Calculated properties

With DFT-LDA, we obtain for the Sn₃SSe₂ (101̄0) surface (P3̄m1) (7.2 Å thick) an EA of 4.66 eV. Calculations on Nb3Co8 (C2/m) with DFT-LDA yield a density of states N(E) averaged over approximately EF ± 0.4 eV of 1.307 states/eV per atom, a DOS spin polarization near EF of -28.87 % and a maximum site-projected spin moment of 0.769 μB. Calculations on rocksalt YN (Fm3̄m) with r2SCAN meta-GGA yield a V/N of 14.7 A^3/atom. As measured, it has a volume of 14.50 Å³/atom (diffraction). With r2SCAN meta-GGA, we obtain for a neutral Se vacancy (next to 3 Ge) in SnGeSeTe (Pm) (32-atom cell) a calculated largest Eg near the Fermi energy of 0.504 eV and a calculated E_LUMO − E_HOMO of 0.504 eV. Calculations on the MnFe₂Co (010) surface (Cmmm) (3.9 Å thick) with PET-OMat-S (machine-learned potential) yield a surface formation energy of 2.36 J/m^2. Calculations on a neutral S vacancy (site 2 of 2) in BaPbS2O8 (Pmc21) (24-atom cell) with PBE0@PBE yield a calculated E_LUMO − E_HOMO of 2.282 eV, a M_tot per cell of 2 μB and a maximum site-projected spin moment of 0.599 μB. Calculations on the AlBN₂ (112̄0) surface (R3m) (8.6 Å thick) with rSCAN yield an EA of 2.34 eV. Calculations on the (11-20) surface of CdInAlO4 (R3m) (8.4 Å film) with PW91 yield an EA of 4.70 eV. With PET-OMat-S (machine-learned potential), we obtain for neutral V(Mg) (site 3 of 3) in Mg₆ZnO₇ (C2/m) (42 atoms per supercell, pure elements as reference) a defect formation enthalpy ΔHf of 7.47 eV. With DFT (PBE), we obtain for neutral Inᵢ in ordered InP₀.₈Sb₀.₂ (Cm) (supercell of 30 atoms) a displacement d_max of the most displaced host atom of 0.290 Å. Calculations on neutral V(W) in W (32 atoms per supercell, pure elements as reference) with DFT (PBEsol) (remark: doubtful) yield a defect formation enthalpy ΔHf of 3.54 eV. Experimentally, W (bcc, Im-3m) has a vacancy formation energy of 3.6 eV (quenching). Calculations on the C54 TiGe₂ (001) surface (Fddd) (13.1 Å thick) with r2SCAN meta-GGA yield an E_vac − EF of 4.18 eV. Calculations on the Li₄PCl (112̄0) surface (R3̄m) (10.5 Å thick) with DFT (PBEsol) yield an EA of 2.85 eV. With MACE-MPA-0+D3(BJ) (machine-learned potential), we obtain for Ge3N2O3 (Cmcm) an elastic Debye temperature θD of 582.6 K. Calculations on the LaIrP (110) surface (I4₁md) (8.7 Å thick) with DFT (PBEsol) yield an E_vac − EF of 3.52 eV. With DFT (PBE), we obtain for the NiSi (001) surface (Pmmn) (14.0 Å thick) an E_vac − EF of 4.64 eV. Experiment gives NiSi (Pnma) a work function of 4.84 eV (approximate value). With rev-vdW-DF2, we obtain for an ultrathin sheet of PbBrI (R3m) (2-layer) an energy of cleavage of 0.19 J/m^2. Calculations on neutral Liᵢ in SiO₂ (P6₃22) (supercell of 36 atoms) with HSE06 hybrid DFT (remark: doubtful) yield a M_tot per cell of 0.250 μB and a maximum site-projected spin moment of 0.021 μB. With DFT-LDA, we obtain for the Nb₃NiZn (110) surface (I4mm) (9.3 Å thick) a density of states N(E) averaged over approximately EF ± 0.2 eV of 0.877 states/eV per atom. With DFT (PBE), we obtain for neutral Seᵢ in sulvanite-type Cu₃VSe₄ (32 atoms per supercell, pure elements as reference) (remark: doubtful: it includes the strain energy of another functional's geometry) a defect formation enthalpy ΔHf of 2.38 eV. With DFT (PBEsol), we obtain for the tetragonal WSi₂ (001) surface (I4/mmm) (11.7 Å thick) an E_vac − EF of 4.50 eV. In experiments on WSi2 (I4/mmm), the work function is 4.62 eV. Calculations on the chalcopyrite CdGeAs₂ (110) surface (4.2 Å thick) with DFT-LDA yield a calculated minimum direct band gap of 0.925 eV. Experimentally, bulk CdGeAs2 (I-42d) has a band gap of 0.53 eV. With MACE-MPA-0 (machine-learned potential), we obtain for Ge(Al) (site 1 of 3) in ordered In₀.₂₅Al₀.₇₅N (P3m1) (on 1 of 12 sublattice sites) a substitution energy E_sub of 2.55 eV. With r2SCAN meta-GGA, we obtain for neutral V(Al) in Ga₂Al₂SiO₈ (C2/m) (26 atoms per supercell, pure elements as reference) (remark: doubtful: it includes the strain energy of another functional's geometry) a defect formation enthalpy ΔHf of 13.27 eV.